Calculated properties

[DFT-LDA] B2 TiRu [Pm-3m] (remark: doubtful: it includes the strain energy of another functional's geometry): formation energy from the elements = -0.72 eV atom⁻¹ [experiment: formation enthalpy -154 kJ/mol (calorimetry)]
[r2SCAN meta-GGA] MgZn2-type ScRu2, neutral ruthenium vacancy (VRu) (site 2 of 2), 36-atom cell, Ru-rich (remark: doubtful: it includes the strain energy of another functional's geometry): formation energy = 2.73 eV
[DFT (PBE)] TiMo [Cmmm]: DOS at E_F = 1.207 states/eV per atom, mean carrier speed at the Fermi energy = 4.364 10⁵ m/s
[DFT (PBE)] Fe5Ni [Cmmm]: unit-cell edge length a = 4.025 Å, lattice parameter b = 12.06 Å, c = 2.874 Å, density ρ = 8.044 g/cm^3, average nearest-neighbor distance = 2.464 Å, separation of the closest pair of atoms = 2.459 Å
[DFT-LDA] ZrTiSi2 [Pmn21]: mean atomic volume = 15.6 A^3/atom
[DFT (PBEsol)] TiNiGe2 [Pmn21], (100) slab, 7.7 Å film: workfunction = 4.36 eV
[DFT (PBE)] ordered Hf0.5Zr0.5N [P4/mmm], (110) slab, 4.6 Å film: workfunction = 2.76 eV
[WC] TaW2 [Fmmm], (001) slab, 13.5 Å film: workfunction = 4.59 eV
[TPSS] cubic dilithium sulfide, (111) slab, 13.2 Å film: conduction band minimum below the vacuum level = 0.96 eV
[HSE06@PBE] In2O3 [Pbcn], (010) surface, 8.4 Å film: calculated energy band gap = 1.52 eV [experiment: bulk In2O3 (cubic, Ia-3): band gap 2.8 eV (direct)]
[DFT (PBE)] R8 Ge [R-3], neutral C interstitial, 32-atom cell: greatest distance moved by any host atom = 0.858 Å
[SevenNet-l3i5 (machine-learned potential)] ordered Mo0.75W0.25Si2 [Immm]: B_0 = 206 GPa